First-principles data

| formula | space group | system | functional | remark | atomic volume [Å³/atom] | experimental value |
|---|---|---|---|---|---|---|
| tetragonal GaAlN₂ | P4/nmm | at 2 GPa | r2SCAN | - | 8.8 | - |
| trigonal ZrAs₂O₆F₂ | P-3m1 | at 8 GPa | r2SCAN+D3(BJ) | - | 11.8 | - |
| triclinic BaAg₂HfSe₃S | P1 | - | AM05 | - | 26.9 | - |
| tetragonal VRhPtZn | I-4m2 | - | HSE06 | doubtful | 13.9 | - |
| YO2 | C2/m | - | PBEsol | - | 12.6 | YO2 (P21/c): volume = 17.16 Å³/atom (diffraction) |
| monoclinic Zr₆AlGa₂N₃ | C2/m | - | r2SCAN+rVV10 | - | 16.1 | - |
| orthorhombic gadolinium scandate | Pnma | uniaxial [100] strain of +3% | r2SCAN | - | 12.6 | unstrained GdScO3 (Pnma): volume = 12.47 Å³/atom (diffraction) |
| monoclinic SrCu₂Sn₂ | C2/m | - | WC | - | 22.0 | - |
| orthorhombic MgHg₂Se₃ | Cmc2₁ | - | r2SCAN | - | 28.4 | - |
| monoclinic B₄N₂AsP | Pm | at 4.5 GPa | HSE06 | - | 8.8 | - |
| trigonal In₅GaSb₆ | P31m | - | r2SCAN | - | 34.1 | - |
| tetragonal Ti₂NbWAl₂ | I4mm | - | MACE-MPA-0 (machine-learned potential) | - | 16.5 | - |
| CuZrSn | P63mc | - | PBEsol | - | 18.3 | - |
| tetragonal MoTiAl₂ | P4/mmm | - | SevenNet-l3i5 (machine-learned potential) | - | 15.5 | - |
| monoclinic Mg₅CdTe₆ | Pm | - | PBEsol+D3(BJ) | - | 33.0 | - |
| orthorhombic SrNiGeZn₂ | Cmcm | - | PBEsol | - | 18.3 | - |
| tetragonal Ti₄Cu | I4/m | - | r2SCAN+rVV10 | - | 15.8 | - |
| cubic RuPdGa₂ | Fm-3m | - | HISS | - | 13.6 | - |
| ferroelectric lithium tantalate | - | uniaxial [0001] strain of -1.5% | PBEsol | - | 10.4 | unstrained LiTaO3 (R3c): volume = 10.57 Å³/atom (293 K, diffraction) |
| Si3Ge3N8 | Cc | - | r2SCAN | - | 11.4 | - |
| BeHgZn2S4 | I-42m | - | PET-OMat-S (machine-learned potential) | - | 19.9 | - |
| Zn3CdGa2P2N8 | P1 | - | PBEsol | - | 11.0 | - |
| tetragonal AlBP₂ | P-4m2 | uniaxial [110] strain of -0.5% | PET-MAD-S 1.6 (machine-learned potential) | - | 15.7 | - |
| monoclinic CaOF | C2/m | - | PET-MAD-S 1.6 (machine-learned potential) | - | 13.1 | - |
| trigonal Ru₃IrNi₂ | P3m1 | - | AM05 | - | 12.6 | - |
| tetragonal vanadium nitride | I4₁md | - | r2SCAN | - | 8.5 | VN (Fm-3m): volume = 8.79 Å³/atom (diffraction) |
| monoclinic AgPbCl₃ | Pm | - | PBEsol | - | 31.4 | - |
| LaNiZnAl | R3m | - | LDA | - | 18.8 | - |
| rhombohedral cesium iodate | R3m | - | HSE06 | - | 21.3 | volume = 20.37 Å³/atom (296 K, diffraction) |
| monoclinic SnSi₄Ge₂C | Cm | -1.5% isotropic strain within the (001) plane | PBEsol | - | 18.7 | - |
| SnO2 | Pbca | +0.5% biaxial strain in the (001) plane | PBEsol | - | 11.1 | unstrained SnO2 (P42/mnm): volume = 11.91 Å³/atom (diffraction) |
| trigonal GaAl₂P₃ | P3m1 | uniaxial [0001] strain of +2% | PBEsol | - | 20.6 | - |